Calculated properties

blue gold (In2Au), +1% biaxial strain in the (110) plane | r²SCAN+SOC | volume: 23.6 Å³ per atom [observed: unstrained In2Au (Fm-3m): volume = 22.91 Å³/atom (diffraction)]
rhombohedral NiSrF6 (#166), -4.5% biaxial strain in the (11-20) plane | r²SCAN+rVV10 | volume: 11.2 Å³ per atom [observed: unstrained NiSrF6 (R-3m): volume = 12.02 Å³/atom (diffraction)]
rhombohedral AlGeS2 (#166) | OFR2 | volume: 19.5 Å³ per atom
trigonal CaSr2S3 (#164) | hybrid DFT (HSE06) | volume: 26.0 Å³ per atom
B19 PtMo, -1.6% biaxial strain in the (010) plane | SevenNet-l3i5 (machine-learned potential) | volume: 15.2 Å³ per atom
LaTaO4 (Cmc21), -1% uniaxial strain along [010] | SevenNet-0 (machine-learned potential) | volume: 14.0 Å³ per atom [observed: unstrained LaTaO4 (Cmc21): volume = 13.63 Å³/atom (diffraction)]
rhombohedral Co4Rh (#166) | PET-OMat-S (machine-learned potential) | volume: 11.7 Å³ per atom
orthorhombic GaZnPtRh (#47) | BLYP | volume: 15.2 Å³ per atom
tetragonal ordered Mg0.4Cd0.2Zn0.4Te (#119) | r²SCAN+D4 | volume: 31.5 Å³ per atom
hexagonal ZrScN (#187), +1.5% biaxial strain in the (11-20) plane | DFT (PBEsol) | volume: 15.8 Å³ per atom
orthorhombic ordered BeTe0.75Se0.25 (#38), +3% biaxial strain in the (010) plane | HISS | volume: 22.7 Å³ per atom
tetragonal AuNb7 (#123) | PET-OMAD-S (machine-learned potential) | volume: 17.4 Å³ per atom